First-principles data

Sr2CoSe4 (space group P21/c) by DFT-r2SCAN => E_f -1.4 eV/atom
ordered Sb2Te1.5Se1.5 (space group Cm) by r²SCAN+rVV10 => E_f -0.2 eV/atom
doubly ordered perovskite NaNdMnWO6 by DFT-r2SCAN => E_f -2.7 eV/atom
Au2VSb (space group I4/mcm) by r²SCAN+rVV10 => E_f 0.1 eV/atom
W4MnSi2 (space group I4/mcm) by DFT-r2SCAN => E_f 0.0 eV/atom
zincblende boron phosphide (space group F-43m) by r²SCANh => E_f -0.5 eV/atom [expt.: formation enthalpy -115 kJ/mol (give or take 0.024, from β-rhombohedral boron and white phosphorus, at 298 K, by fluorine combustion calorimetry)]
SmAlSF4 (space group Amm2) by r²SCAN+rVV10 => E_f -3.6 eV/atom
LaYFe2Rh2GeSi3 (space group P4mm) by DFT-r2SCAN => E_f -0.8 eV/atom
platinum(III) oxide (space group P-1) by DFT-r2SCAN => E_f -0.5 eV/atom
Tl2BaTe2O8 (space group R-3m) by DFT-r2SCAN => E_f -1.3 eV/atom
ordered Sn0.75Ge0.25 (space group P-4m2) by DFT-r2SCAN => E_f 0.0 eV/atom
Li14MgNi3N6 (space group P31m) by DFT-r2SCAN => E_f -0.4 eV/atom
GeIrF8 (space group Pc) by r²SCAN+rVV10 => E_f -2.1 eV/atom
Fe2AlSn (space group P4/nmm) by DFT-r2SCAN => E_f -0.1 eV/atom
Ni2TeS2 (space group P3) by r²SCAN+rVV10 => E_f -0.4 eV/atom
La2PdAg2Bi4 (space group P4/nmm) by r²SCAN+rVV10 => E_f -0.7 eV/atom